Calculated properties

With PET-OMat-S (machine-learned potential), we obtain for GaNi3Y4 in Pmm2, #25 a bulk modulus of 71 GPa.

Calculations on Cu substituting for Pt (10-fold site) in ZrPt7Ge2 in Fmmm (1 in 21) with vdW-DF2 yield a density of states within about 0.4 eV of the Fermi level of 0.306 states/eV per atom.

With r²SCAN, we obtain for CoMgGe (100) in P4/nmm, #129 (9.6 Å thick film) a surface energy of 1.52 J/m².

With HSE, we obtain for a vanadium-for-Ta substitution (3-fold site) in AlTa3C2 MAX phase (on 1 of 24 sublattice sites) a density of states within about 0.4 eV of the Fermi level of 0.143 states/eV per atom.

Calculations on the Pt(Pd) defect (next to 6 Sn and 3 Y) in SnPdY in P31m, #157 (on 1 of 9 sublattice sites) with BLYP yield a density of states within about 0.4 eV of the Fermi level of 0.409 states/eV per atom.

Calculations on the Se(Nb) defect in ilmenite-type NbLiO3 (on 1 of 8 sublattice sites) with GGA-PBEsol yield a substitution energy of 8.02 eV.

Experiment gives InCuS2 (I-42d) a bulk modulus of 75 GPa. Calculations on CuAu-type InCuS2 with LDA yield a bulk modulus of 83 GPa.

Calculations on the As(Se) defect in W3NbS6Se2 in Imm2, #44 (on 1 of 4 sublattice sites) with r2SCAN+D3(BJ) yield a density of states within about 0.4 eV of the Fermi level of 0.402 states/eV per atom.

Calculations on Cr2TiO6 in P-31m, #162 with MS2 yield a theoretical band gap of 0.00 eV.

Calculations on ZnY6Se5 (010) in C2/m, #12 (6.1 Å thick film) with vdW-DF2 yield a work function of 3.36 eV.

Calculations on the H(i)[0] defect in Ru6ScP4 in P-6m2, #187 (33-site supercell) with LDA yield a density of states within about 0.4 eV of the Fermi level of 0.438 states/eV per atom.

With r2SCAN+D3(BJ), we obtain for an atomically thin sheet of W2TaS3Se3 in Cm, #8 (1 ML) a cleavage energy of 0.50 J/m².

Calculations on Cs4La4Se3STe4 in R3m, #160 with GGA-PBEsol yield a mean electron effective mass of 0.55 electron masses.

With HISS, we obtain for Ir8Ru (110) in I4/mmm, #139 (17.2 Å thick film) a theoretical band gap of 0.00 eV.

With HSE, we obtain for ordered Hg0.5Zn0.5Se (010) in Cm, #8 (6.2 Å thick film) a mean distance to the nearest neighbour of 2.476 Å, a distance between the film's outermost nuclei of 4.626 Å and a shortest distance between two atoms of 2.401 Å.

Calculations on the Au(Zr)[0] defect in Zn3AuNiPtZr3 in P3, #143 (27-site supercell) with MS0 yield a density of states within about 0.4 eV of the Fermi level of 0.564 states/eV per atom.

Calculations on the F(O) defect (4-fold site) in pyrochlore Mn2Sb2O7 (on 1 of 28 sublattice sites) with HSE (remark: not the ground state; doubtful: the moment doesn't fit the electron count, so bands are partly filled on this k-mesh) yield a theoretical widest gap near the Fermi level of 1.223 eV, a theoretical gap between filled and empty levels of 0.000 eV, a net spin moment of the cell of 39.5 μB and a largest spin moment on one atom of 4.644 μB.

With GGA-PBEsol, we obtain for the (010) surface of Ca3Pt4Ga2 in C2/m (4.2 Å film) a surface energy of 1.09 J/m².

Calculations on HfNbCSn (11-20) in P-3m1, #164 (4.9 Å thick film) with GGA-PBEsol yield a density of states within about 0.2 eV of the Fermi level of 0.699 states/eV per atom.

Calculations on Al8Fe4Np in I4/mmm, #139 with r²SCAN yield a density of states within about 0.4 eV of the Fermi level of 0.591 states/eV per atom, a spin polarisation near the Fermi level of -17.27 % and a largest spin moment on one atom of 3.356 μB.

With r²SCAN, we obtain for Pb5STe3Se in Imm2, #44 a volume of 32.1 Å³ per atom.

With PET-OMat-S (machine-learned potential), we obtain for the Mn(V) defect in VTi3HfN5 in R3m, #160 (on 1 of 4 sublattice sites) a substitution energy of 1.51 eV.

Calculations on the I(Te) defect in 1T-PdTe2 (dopant: I, 16.7%) with PBEsol+DMFT yield a largest lasting moment of a d shell in the paramagnet of 0.034 μB and a largest instantaneous moment of a d shell of 0.825 μB.

Calculations on Cu substituting for Fe in FeIn2Se4 in I-4 (1 in 5) with HSE yield a net spin moment of the cell of 17 μB and a largest spin moment on one atom of 3.608 μB.

With r²SCAN, we obtain for the Ge(Ga) defect (4-fold site) in Al4Ga3AgCa2 in C222, #21 (on 1 of 9 sublattice sites) a substitution energy of 0.23 eV.

With r²SCAN, we obtain for a slab model of the (001) surface of Cu4Au5 (roughly 7 Å in thickness, outermost Au sites occupied by Zn) a work function of 4.16 eV.

With r²SCAN, we obtain for Sr substituting for Rb (16-fold site) in Rb4Au2O in P-1 (1 in 20) a lattice constant a of 4.400 Å, a lattice constant b of 6.803 Å, a lattice constant c of 8.653 Å, a mean distance from the doped site to its nearest neighbour of 2.240 Å and a change in volume per atom of -0.547 %.

Calculations on Zn4CuIr3 (100) in I4/mmm, #139 (4.2 Å thick film) with r2SCAN+SOC yield a density of states within about 0.2 eV of the Fermi level of 0.686 states/eV per atom.

Calculations on SnPbSSe (010) in Cm, #8 (6.3 Å thick film) with PET-OMat-S (machine-learned potential) yield a surface energy of 0.38 J/m².

With PET-OMat-S (machine-learned potential), we obtain for Al3ZnMg3Ge2 (10-10) in P-62m, #189 (5.8 Å thick film) a surface energy of 0.77 J/m².

With r2SCAN+rVV10, we obtain for Pb2CaO2Cl2 in C2/m, #12 a mean electron effective mass of 0.50 electron masses.

Calculations on the Mo(Al) defect in AlPt3 in Pm-3m, #221 (on 1 of 8 sublattice sites) with N12-SX yield a density of states within about 0.4 eV of the Fermi level of 0.367 states/eV per atom.